DFT results

DFT-PBE run on normal spinel magnesium gallate, (001) biaxial strain, ε = +1% finished: calculated band gap E_g = 3.0 eV
DFT-PBE run on diamond (carbon), +1.5% (111) biaxial strain, out-of-plane dimension fixed finished: calculated band gap E_g = 4.0 eV [expt.: unstrained C (diamond, Fd-3m): band gap 5.4 eV (298 K)]
DFT-PBE run on YAlSi2O7 [C2] finished: calculated band gap E_g = 5.0 eV
DFT-PBEsol run on Y2Sc3In2N7 [R3m], -0.5% biaxial strain in the (0001) plane finished: calculated band gap E_g = 0.7 eV
DFT-PBE run on TaO2H [P4/mmm], on the lattice of TaO2F finished: calculated band gap E_g = 1.5 eV
DFT-PBE run on Sn3Se2Te [P-3m1], (0001) biaxial strain, ε = -0.75% finished: calculated band gap E_g = 0.0 eV
DFT-r2SCAN run on FeB-type titanium monosilicide [Pnma], -1.6% uniaxial strain parallel to [010] finished: calculated band gap E_g = 0.0 eV [expt.: unstrained TiSi (Pnma): band gap 0 eV (metallic, no gap)]
HSE06@PBE run on Al3In2P5 [Imm2], (100) biaxial strain, ε = +2% finished: calculated band gap E_g = 1.8 eV
DFT (LDA) run on ZrHf3O8 [P-4m2], (100) biaxial strain, ε = -1.5% finished: calculated band gap E_g = 4.1 eV
DFT (LDA) run on SnO (tin monoxide) [Pmn21], sheared by +1.5% between the [001] and [100] axes finished: calculated band gap E_g = 1.2 eV [expt.: unstrained SnO (P4/nmm): band gap 0.7 eV (indirect, optical absorption)]
DFT-r2SCAN run on α-Si3N4 [P31c] finished: calculated band gap E_g = 5.3 eV [expt.: optical gap 5.6 eV (powder, diffuse reflectance edge)]
DFT-PBEsol run on PtNiSi2 [Pmn21], -3.6% biaxial strain in the (010) plane, other dimensions held finished: calculated band gap E_g = 0.0 eV
LDA+SOC run on B2NSb [P-6m2] finished: calculated band gap E_g = 0.0 eV
AM05 run on Bi2CS [Cm] finished: calculated band gap E_g = 0.0 eV
WC run on Hg2Sn2SeTe3 [P4/mmm] finished: calculated band gap E_g = 0.0 eV
r2SCAN+rVV10 run on Mo2TiHfSi8 [Pm] finished: calculated band gap E_g = 0.0 eV
DFT (LDA) run on TiSiC2 [P3m1], -2.4% uniaxial strain along [1-100] finished: calculated band gap E_g = 0.8 eV
rev-vdW-DF2 run on MoNbTe4 [P-6m2], (0001) biaxial strain, ε = +2.4% finished: calculated band gap E_g = 0.0 eV
DFT-PBE run on In2PSb [R3m], (0001) biaxial strain, ε = +1% finished: calculated band gap E_g = 0.0 eV
HSE06@PBE run on GeSi2O6 [C222] finished: calculated band gap E_g = 6.6 eV
PBE+D3(BJ) run on AlGa3N4 [Pm], (001) biaxial strain, ε = -2.25% finished: calculated band gap E_g = 2.4 eV [expt.: Al0.25Ga0.75N (alloy): optical gap 4.2 eV (film, nanostructure, 10 K, approximate absorption edge, waveguide layer in GaN quantum dot heterostructure, photoluminescence excitation)]
HSE06@PBE run on Au3AgO2 [R-3m] finished: calculated band gap E_g = 1.6 eV
HSE06@PBE run on fluorite-type silica finished: calculated band gap E_g = 3.6 eV [expt.: SiO2 (phase not stated): band gap 9.0 eV (300 K)]
DFT-r2SCAN run on HfP (hafnium phosphide) [Fm-3m] finished: calculated band gap E_g = 0.0 eV